{"formula": "TiSe5 (titanium selenide)", "sg": "Cmcm", "case": "+2.4% equibiaxial strain in (010), other strain components zero", "xc": "mBEEF", "calculated band gap [eV]": 0.0}
{"formula": "LaY2O4", "sg": "Cmcm", "xc": "PBEsol", "remark": "without LO-TO splitting", "highest zone-center phonon frequency [cm-1]": 501}
{"formula": "Pb7SnS8 (lead tin sulfide)", "sg": "Fm-3m", "xc": "PBEsol", "shear modulus (Hill average) [GPa]": 32.54, "Young's modulus (Hill average) [GPa]": 82.71, "elastic constant C11 [GPa]": 150.0, "elastic constant C12 [GPa]": 15.26, "elastic constant C44 [GPa]": 19.04, "Poisson's ratio (Hill average)": 0.271}
{"formula": "PbH3F", "sg": "Pnma", "xc": "HSE06+D3", "density [g/cm³]": 4.638, "mean distance to the nearest neighbour [Å]": 1.841, "lattice constant a [Å]": 8.437, "lattice constant b [Å]": 8.134, "lattice constant c [Å]": 4.783, "mean distance from the Pb site to its 3 nearest neighbours [Å]": 1.729}
{"formula": "C2H5F6N2Bi", "sg": "P21/c", "xc": "rVV10", "mean electron effective mass [m_e]": 2.13}
{"formula": "Pt-Cu compound PtCu6", "sg": "Fmmm", "case": "fixed CoCu6 cell", "xc": "r2SCAN", "mean distance to the nearest neighbour [Å]": 2.416, "mean distance from the Pt site to its 14 nearest neighbours [Å]": 2.691}
{"formula": "orthorhombic perovskite ScYO3", "case": "[100] axis strained by +1.5%, remaining dimensions unchanged", "xc": "HSE06", "onset of strong absorption (10 per μm) [eV]": 6.576, "reflectance at 589 nm [%]": 11.22, "refractive index at 589 nm": 2.007, "extinction coefficient at 589 nm": 0.000, "refractive index at 193 nm": 2.741, "extinction coefficient at 193 nm": 0.053}
{"formula": "PtNi3S6 (platinum nickel sulfide)", "sg": "R32", "xc": "PET-OMat-S (machine-learned potential)", "volume [Å³/atom]": 16}
{"formula": "HfAlScMgO6", "sg": "R3", "xc": "r2SCAN", "bulk modulus [GPa]": 193}
{"formula": "La2Pt3Hg3", "sg": "Amm2", "case": "-0.8% biaxial strain in the (001) plane", "xc": "r2SCAN", "lattice constant a [Å]": 4.536, "lattice constant b [Å]": 6.118, "lattice constant c [Å]": 13.27, "density [g/cm³]": 13.21, "mean distance to the nearest neighbour [Å]": 2.895, "shortest distance from Pt to its first shell of neighbours [Å]": 2.813}
{"formula": "PbCd2ZnSe4 (lead cadmium zinc selenide)", "sg": "P1", "case": "ordered P1 structure with 58% unlike-atom pairs", "xc": "LDA", "hole mass (harmonic mean over directions) [m_e]": 0.700}
{"formula": "MgV2S4", "sg": "Fd-3m", "case": "spins up-up-down-down", "xc": "PBEsol", "mean distance to the nearest neighbour [Å]": 2.403}
{"formula": "Ba2LuRuO6", "sg": "Fm-3m", "case": "started as R-3", "xc": "SOGGA", "remark": "not the ground state", "volume [Å³/atom]": 14, "measured": "volume = 14.15 Å³/atom (diffraction)"}
{"formula": "Sr2ZnH6 (strontium zinc hydride)", "sg": "I4/mmm", "xc": "LDA", "calculated smallest direct gap [eV]": 2.347}
{"formula": "In2Ni3As (indium nickel arsenide)", "sg": "R-3m", "xc": "PET-OMat-S (machine-learned potential)", "lowest optical phonon at the zone centre (negative if imaginary) [cm⁻¹]": -80.80}
{"formula": "TiCrP (titanium chromium phosphide)", "sg": "P-62m", "case": "(0001)-plane biaxial strain: +1.6%", "xc": "HSE06", "volume [Å³/atom]": 13, "measured": "unstrained TiCrP (P-62m): volume = 12.96 Å³/atom (diffraction)"}
{"formula": "CdCu2GeSeS3", "sg": "Cm", "case": "ordered Cm structure with 50% unlike-atom pairs", "xc": "MACE-MPA-0 (machine-learned potential)", "energy relative to the Cm order with 67% unlike pairs [meV/atom]": 18.18}
{"formula": "Ba2FePbO6", "sg": "Fm-3m", "case": "at 3 GPa", "xc": "LDA+U+SOC", "remark": "not the ground state", "density of states within about 0.2 eV of the Fermi level [states/eV per atom]": 0.132, "largest spin moment on one atom [μB]": 3.606, "largest orbital moment on one atom, in size [μB]": 0.016}
{"formula": "Ni-Sn compound Ni7Sn", "sg": "P-6m2", "case": "(0001)-plane biaxial strain: -1.2%", "xc": "r2SCAN", "lattice constant a [Å]": 5.032, "lattice constant c [Å]": 4.187, "density [g/cm³]": 9.577, "mean distance to the nearest neighbour [Å]": 2.463, "shortest distance from Sn to its first shell of neighbours [Å]": 2.516, "longest distance from Sn to its first shell of neighbours [Å]": 2.590}
{"formula": "Pd2SrAsP3", "sg": "Imm2", "case": "(010)-plane biaxial strain: -0.8%", "xc": "r2SCAN", "volume [Å³/atom]": 20}
{"formula": "Zr3S2Se2Te2", "sg": "P3m1", "case": "ordered P3m1 structure with 18% unlike-atom pairs", "xc": "mBEEF", "remark": "doubtful: a label or description may not fit the structure that was computed", "calculated band gap [eV]": 0.0}
{"formula": "Ru-Ni-Cu-Al compound RuNiCu3Al5", "sg": "P4mm", "xc": "r²SCAN+rVV10", "density of states within about 0.2 eV of the Fermi level [states/eV per atom]": 0.205}
{"formula": "Zn2SiTe4", "sg": "I-42m", "xc": "PBEsol", "mean electron effective mass [m_e]": 0.53}
{"formula": "LuNbN2 (lutetium niobium nitride)", "sg": "P63/mmc", "xc": "optB88-vdW", "formation energy [eV/atom]": -1.9}
{"formula": "Cd3Zn3SSe5", "sg": "P3m1", "xc": "Stillinger-Weber (force field)", "lowest optical phonon at the zone centre (negative if imaginary) [cm⁻¹]": 33.97}
{"formula": "Cs3RbOCl2", "sg": "Immm", "xc": "r2SCAN", "remark": "doubtful", "hole mass (harmonic mean over directions) [m_e]": 0.964}
{"formula": "VGaF3 (vanadium gallium fluoride)", "sg": "Pm-3m", "case": "(001)-plane biaxial strain: +2%", "xc": "PBEsol", "net magnetic moment [μB/atom]": 0.0}
{"formula": "Ga5N3O3", "sg": "Pmm2", "xc": "SevenNet-l3i5 (machine-learned potential)", "lowest optical phonon at the zone centre (negative if imaginary) [cm⁻¹]": 65.55}
{"formula": "V2ZrSe4Te2", "sg": "P3m1", "xc": "r²SCAN+rVV10", "volume [Å³/atom]": 24}
{"formula": "Ga2In2BAs5", "sg": "Cm", "case": "+2% uniaxial deformation along [100]", "xc": "HSE06", "lattice constant a [Å]": 13.51, "lattice constant b [Å]": 3.970, "lattice constant c [Å]": 9.857, "density [g/cm³]": 5.441, "mean distance to the nearest neighbour [Å]": 2.356, "shortest distance from In to its first shell of neighbours [Å]": 2.576}
{"formula": "Ga5N2PAs2", "sg": "Imm2", "xc": "r2SCAN", "formation energy [eV/atom]": -0.3}
{"formula": "AlInTe3 (aluminum indium telluride)", "sg": "R3m", "xc": "PET-OMat-S+D3(BJ) (machine-learned potential)", "bulk modulus [GPa]": 32}